| Compound | Space group | System | experimental value | Theory | Remark | Result |
|---|---|---|---|---|---|---|
| PdNi | R-3m | (10-11) surface, 4.6 Å film | - | GGA-PBE | - | surface formation energy 1.58 J m-2 |
| Hf3ZrO8 | Pmm2 | neutral O vacancy (site 2 of 6), 24-atom cell | - | HSE06@PBE | - | theoretical width of the largest electronic gap close to E_F 3.425 eV; theoretical E_LUMO − E_HOMO 1.859 eV |
| (11-20) rhombohedral MgZn4SSe4 surface | R3m | 8.0 Å thick film | - | GGA-PBEsol | - | surface formation energy 0.41 J m-2 |
| rhombohedral tantalum disulfide (TaS2) | R-3m | - | TaS2 (hexagonal): formation enthalpy -354 kJ/mol (298 K) | PBE+D3(BJ) | - | formation energy -1.16 eV per atom |
| monoclinic Ge3SSeTe | Cm | - | - | PET-OMAD-S (machine-learned potential) | - | frequency of the lowest Γ-point optical mode (negative values denote imaginary frequencies) 66.58 1/cm |
| β-tin nitride | - | - | Sn3N4 (γ, spinel, Fd-3m): band gap 1.6 eV (direct, approximate) | HSE06@PBE | - | theoretical width of the largest electronic gap close to E_F 1.313 eV; theoretical E_LUMO − E_HOMO 1.313 eV |
| delta-TiH2 | Fm-3m | (110) surface, 13.9 Å film | - | r2SCAN+rVV10 | - | workfunction 3.22 eV |
| (11-20) rhombohedral Sc3AlN4 surface | R-3m | 6.2 Å thick film | - | r2SCAN meta-GGA | - | valence band maximum below the vacuum level 3.81 eV |
| Na2PdC2 | P-3m1 | - | a = 4.464 Å (powder diffraction) | r2SCAN meta-GGA | - | a-axis length 4.433 Å; c-axis length 5.252 Å |
| hcp titanium | - | - | - | GGA-PBEsol | - | DOS near E_F (about ±0.2 eV) 1.065 states/eV per atom; average Fermi velocity 2.757 10⁵ m/s |
| ζ-Nb4C3 | - | Si at the C position (site 2 of 2), site fraction 1/12 | - | GGA-PBEsol | - | DOS near E_F (about ±0.4 eV) 0.377 states/eV per atom |
| Ge2PBr | - | C substituting for P in a sheet, under +2% of biaxial strain in its plane, 1 in 8 | - | GGA-PBEsol | doubtful | total spin moment per cell 0.248 Bohr magnetons; highest spin magnetic moment among all atomic sites 0.013 Bohr magnetons |
| Ge5Si | P3m1 | (11-20) surface, 8.1 Å film, hydrogen-capped | - | HSE06 hybrid DFT | - | theoretical band gap 1.70 eV |
| tetragonal La2Sb | I4/mmm | Pb at the Sb position, site fraction 1/10 | - | r2SCAN meta-GGA | - | DOS near E_F (about ±0.4 eV) 1.031 states/eV per atom |
| L10 NiCu | P4/mmm | (101) surface, 6.0 Å film | - | DFT-LDA | - | workfunction 5.42 eV |
| rhombohedral YSc2InN4 | R3m | neutral N vacancy defect (next to 3 In and 3 Y), 32-atom supercell, referenced to the pure elements | - | optB88-vdW | doubtful: it includes the strain energy of another functional's geometry | ΔE_f 2.78 eV |